{"formula": "Sc5In", "sg": "Cmcm", "xc": "GGA-PBEsol", "calculated E_g [eV]": 0.00}
{"formula": "PbY2Te4", "sg": "Pnma", "xc": "HSE", "calculated E_g [eV]": 1.88}
{"formula": "NaScTe2", "sg": "R-3m", "measured": "band gap 1.2 eV (powder, optical absorption)", "xc": "DD-r2SCANH with spin-orbit coupling", "calculated E_g [eV]": 1.36}
{"formula": "CuAu-I InAlAs2", "xc": "r2SCAN+rVV10", "calculated E_g [eV]": 1.24}
{"formula": "double perovskite Sr2AlTaO6", "sg": "Fm-3m", "xc": "r2SCANh", "calculated E_g [eV]": 5.07}
{"formula": "HgCd2Se2S", "sg": "Cmc21", "xc": "HSE", "calculated E_g [eV]": 1.20}
{"formula": "CaBe2P2", "sg": "P-3m1", "xc": "HSE", "calculated E_g [eV]": 1.38}
{"formula": "AgHgSF", "sg": "Pmma", "xc": "an optimally tuned hybrid with spin-orbit coupling", "calculated E_g [eV]": 2.09}
{"formula": "Nb4VO12", "sg": "P1", "xc": "r2SCAN+U", "calculated E_g [eV]": 1.58}
{"formula": "Y3Pd2", "sg": "R-3", "xc": "LDA", "calculated E_g [eV]": 0.00}
{"formula": "V2Mn3Al", "sg": "P-3m1", "xc": "r²SCAN", "calculated E_g [eV]": 0.00}
{"formula": "Sr2Sc2(B2O5)(BO3)2", "sg": "P-1", "xc": "HSE", "calculated E_g [eV]": 6.52}